Calculated properties

Compound	Symmetry	System	Theory	Remark	Result	lab value
monoclinic Al2GaScN4	Pm	ε_biax = +0.8% in the (001) plane	mBJ	-	conduction-band effective mass 0.36 m_e	-
Ni4GeSi3	Pm	-	PBE	-	shortest Si nearest-neighbour distance 2.281 angstrom; d_max from Si to its first coordination shell 2.745 angstrom	-
orthorhombic ordered In0.75Al0.25Sb	Pmm2	ε_biax = +1.5% in the (100) plane	PBEsol	-	strain energy per atom 3.071 meV per atom; half-trace of the in-plane stress tensor (compression negative) 1.197 GPa	-
rhombohedral NbCrCN	R3m	cell parameters taken from TiNbCN	PBE	-	net magnetic moment μ 0.50 μB per atom	-
monoclinic ordered MoS0.75Te1.25	Pm	-	LDA	doubtful: it includes the strain energy of another functional's geometry	E_f -0.55 eV/atom	-
TiHf2S6	-	nanosheet, biaxially strained in plane by +1.5%	PET-OMat-S (machine-learned potential)	-	strain energy per atom 4.720 meV per atom; mean in-plane stress (σxx + σyy)/2 (negative in compression) 1.320 N/m	-
orthorhombic ordered Ga0.8Al0.2P	Imm2	ε_biax = -1.5% in the (010) plane	HSE06@PBE	-	calculated minimum direct energy gap 2.190 eV	-
InGaSb2	P3m1	-	SevenNet-l3i5 (machine-learned potential)	-	E_f -0.11 eV/atom	-
monoclinic Ga4ZnHgS8	C2	under 1.5 GPa pressure	HSE06@PBE	-	calculated minimum direct energy gap 2.675 eV	-
orthorhombic Ni7Co2Fe2Mn	Pmmm	-	WC	-	density of states within about 0.4 eV of the Fermi energy 0.905 states/eV per atom; spin polarisation of the electronic states near the Fermi level -31.67 %; largest on-site spin moment 3.113 Bohr magnetons	-
wurtzite gallium(III) arsenide	P6_3mc	ε_biax = +2% in the (10-10) plane	PBE	-	lowest optical phonon frequency at Γ (imaginary shown as negative) 57.58 1/cm	-
Ti5Ge3	P63/mcm	-1% biaxial strain in the (0001) plane	PBEsol	-	density of states within about 0.4 eV of the Fermi energy 0.731 states/eV per atom; strain energy per atom 4.599 meV per atom; half-trace of the in-plane stress tensor (compression negative) -3.904 GPa	-
hexagonal close-packed tin	-	-	r2SCAN	without LO-TO splitting	highest phonon wavenumber at q = 0 (without LO–TO splitting) 96 1/cm	Sn (beta-Sn, body-centred tetragonal, I41/amd): highest zone-centre phonon 125.1 cm⁻¹ (300 K, Raman scattering)
Zn2CuI6	-	nanosheet, cell parameters taken from CuNi2I6	r2SCAN	doubtful	net magnetic moment μ 0.10 μB per atom	-
Na3AsS3	R3c	-	LDA	without LO-TO splitting	highest phonon wavenumber at q = 0 (without LO–TO splitting) 346 1/cm	-
trigonal ordered Cs0.5Li0.5S	P3m1	-	PBE+D3	-	calculated VBM–CBM gap 1.03 eV	-